When Sb2STeI2 (Pmn21) is calculated with PBE0@PBE, the calculated E_gap is 2.1 eV.

When ordered MoS0.5Se0.5Te (P3m1, trigonal) is calculated with DFT (PBE), the calculated E_gap is 0.6 eV.

When a nanosheet of zirconium disulfide (bilayer, 180° twist, S on top of S) is calculated with rev-vdW-DF2, the calculated E_gap is 0.9 eV.

When WNb (P4/mmm, tetragonal) ((3+3) SL) is calculated with r²SCAN+D3(BJ)-ATM, the calculated E_gap is 0.0 eV.

When InBSb2 (P-4m2, tetragonal) is calculated with HSEsol, the calculated E_gap is 0.0 eV.

When Ga2O3 (C2/m) is measured, the band gap is 4.9 eV (direct). We ran GW (G0W0 from PBE) on Ga2O3 (Cmc21) and found that its calculated E_gap is 4.7 eV.

When ordered WS0.5Se1.5 (P3m1, trigonal) is calculated with GW (G0W0 from PBE), the calculated E_gap is 1.2 eV.

We ran hybrid DFT (HSE06) on a nanosheet of BiScSe2Te (parallel bilayer, Te-on-Sc stacking) and found that its calculated E_gap is 0.5 eV.

Experiment gives AgInSe2 (I-42d) a band gap of 1.18 eV. We ran DFT (LDA) on tetragonal silver indium selenide and found that its calculated E_gap is 0.0 eV.

When Ba0.5Sr0.5TiO3 (alloy, Pm-3m) is measured, the optical gap is 3.96 eV (film). We ran GW (G0W0 from PBE) on BaSrTi2O6 (P4/mmm) (1 + 1 superlattice) and found that its calculated E_gap is 3.2 eV.

When AuAgCs2O2 (Amm2, orthorhombic) ((2+2) SL) is calculated with HSE06@PBE, the calculated E_gap is 2.5 eV.

We ran HSEsol on a nanosheet of BiSbTe3 and found that its calculated E_gap is 1.2 eV.

We ran DFT (PBEsol) on NiPdCoFe (R3m, rhombohedral) and found that its calculated E_gap is 0.0 eV.

We ran DFT (r2SCAN) on CsKAl2F8 (P-4m2) (1 + 1 superlattice) and found that its calculated E_gap is 7.5 eV.

We ran optB88-vdW on a nanosheet of ordered InTe0.5Se0.5 (bilayer, 180° twist, Se on top of In) and found that its calculated E_gap is 0.8 eV.

We ran HSEsol on a nanosheet of indium monoselenide (180°-twisted bilayer with Se in the hollow position) and found that its calculated E_gap is 1.6 eV.

When a nanosheet of calcium chloride is calculated with DFT (PBE), the calculated E_gap is 5.8 eV.

As measured, Co (P63/mmc) has a band gap of 0 eV (a metal, no gap). We ran DFT (PBEsol) on alpha-cobalt (P63/mmc, hexagonal) and found that its calculated E_gap is 0.0 eV.

We ran hybrid DFT (HSE06) on ordered K0.5Na0.5LiTe (Pccm, orthorhombic) ((2+2) SL) and found that its calculated E_gap is 3.1 eV.

When Sb2TaNbC4 (P3m1) (1 + 1 superlattice) is calculated with r²SCAN+rVV10, the calculated E_gap is 0.0 eV.

When a nanosheet of ordered In0.5Ga0.5S (180°-twisted bilayer with S in the hollow position) is calculated with hybrid DFT (HSE06), the calculated E_gap is 2.4 eV.

We ran PBE0@PBE on YTlOSe (Pmm2) and found that its calculated E_gap is 1.9 eV.

In the lab, ScNbO4 (P2/c) shows a band gap of 4.8 eV (monoclinic wolframite-type, powder, UV-vis diffuse reflectance). We ran DFT (r2SCAN) on wolframite-type scandium niobate (P2/c, monoclinic) and found that its calculated E_gap is 4.2 eV.

In experiments on WSeS (P3m1), the optical gap is 1.84 eV (film, 1 layer, photoluminescence band centre). When tungsten sulfoselenide (P-3m1, trigonal) ((2+2) SL) is calculated with GW (G0W0 from PBE), the calculated E_gap is 1.1 eV.

When VNbN2 (P-6m2) is calculated with DFT (LDA), the calculated E_gap is 0.0 eV.

We ran GLLB-SC on a sheet of HfS2 (two layers, turned 180°, S over S) and found that its calculated E_gap is 2.1 eV.

We ran DFT (PBE) on ordered TiTa0.5Nb0.5Ru2 (P4/mmm, tetragonal) ((1+1) SL) and found that its calculated E_gap is 0.0 eV.

When Hg4CdZnS2Te4 (P3m1, trigonal) ((1+1) SL) is calculated with DFT (PBE), the calculated E_gap is 0.0 eV.

When NiPdCo (P3m1, trigonal) is calculated with PW91, the calculated E_gap is 0.0 eV.

When a nanosheet of lead(II) bromide (two stacked monolayers, same orientation, bromine above deeper-lying bromine) is calculated with DFT (r2SCAN), the calculated E_gap is 3.1 eV.

When a nanosheet of tin disulfide is calculated with HSEsol, the calculated E_gap is 2.3 eV.

When PtK2Se2 (Immm, orthorhombic) is calculated with DFT (PBEsol), the calculated E_gap is 0.9 eV.